Simulation summary

formula, space group, case, experiment, theory, remark, result
CuInO, P4_322, -, -, MACE-MPA-0 (machine-learned potential), without LO-TO splitting, maximum zone-center phonon frequency (no LO-TO splitting) 499 1/cm
CoFe, Pm-3m, lattice parameters set to FePd values, "unstrained Fe0.5Co0.5 (alloy): ordered moment 2.9 μB (for Fe, neutron diffraction)", LDA, -, largest local magnetic moment (spin contribution) 2.876 Bohr magnetons
Hf2GeNbO8, Amm2, lattice parameters set to Hf2ZrNbO8 values, -, PBEsol, -, density of electronic states g(E) within roughly 0.4 eV on either side of the Fermi level 0.111 states/eV per atom
tin dioxide (SnO2), C222_1, lattice parameters set to TiO2 values, unstrained SnO2 (P42/mnm): band gap 3.6 eV (bulk), HSEsol, -, theoretical Eg (direct) 3.607 eV
Ag3Cu3Sn2, Amm2, "+1% uniaxial strain along [010], other dimensions held", -, SevenNet-0 (machine-learned potential), -, energy relative to the unstrained structure 0.540 meV/atom; stress along the uniaxial loading direction (positive for tension) 1.001 GPa
diaspore-type HGaO2, -, [010] axis strained uniaxially by -0.75%, -, PBEsol, -, conduction-band effective mass 0.29 m₀
MnZn3, P4/mmm, +1.6% biaxial strain in the (001) plane, unstrained MnZn3 (Pm-3m): volume 14.38 Å³/atom (diffraction), PET-OMat-S (machine-learned potential), -, mean atomic volume 13.1 Å3/atom
V5Ge3, I4/mcm, -, "a = 9.566, c = 4.841 Å (polycrystal, powder X-ray diffraction)", PBEsol, -, mass per unit volume 7.322 g/cm³; mean NN distance 2.469 Å; unit cell dimension a 9.470 Å; c 4.781 Å; average distance from the V site to the atoms in its nearest-neighbour shell 2.670 Å
NaRb3H4, Pmmm, -1% uniaxial strain along [010], -, PBE, -, distance from rubidium to the furthest atom in its first coordination sphere 3.100 Å; average transverse strain 0.173 %
Ti2ZrPb3O9, Pmm2, +1% equibiaxial strain in (100), -, PET-MAD-S 1.6 (machine-learned potential), -, energy relative to the unstrained structure 1.317 meV/atom; mean in-plane stress (negative in compression) 1.528 GPa
Mg2GeO2Se2, Cm, -, -, PBEsol, -, mean atomic volume 20.0 Å3/atom
SnCo3PtS2, R-3m, -, -, RPBE, doubtful: it includes the strain energy of another functional's geometry, heat of formation 0.05 eV/atom